Computed values

Within r2SCAN, at 300 K with vibrations, ZrLuO₃F (P2₁) is found to have a r2SCAN volume at 300 K including vibrational effects of 12.16 Å³ per atom.

In experiments on BiPO4 (P21/m), the volume is 13.44 Å³/atom (diffraction). Within r2SCAN, at 300 K with vibrations, BiPO₄ (P2₁3) is found to have a r2SCAN volume at 300 K including vibrational effects of 13.41 Å³ per atom.

When HfN (Fm-3m) is measured, the volume is 11.53 Å³/atom (diffraction). HfN (R-3m) was studied in r2SCAN, at 300 K with vibrations, where its r2SCAN volume at 300 K including vibrational effects equals 11.73 Å³ per atom.

Measurements on TaBO4 (I41/amd) find a volume of 8.82 Å³/atom (diffraction). behierite (TaBO₄) was studied in r2SCAN, at 300 K with vibrations, where its r2SCAN volume at 300 K including vibrational effects equals 8.92 Å³ per atom.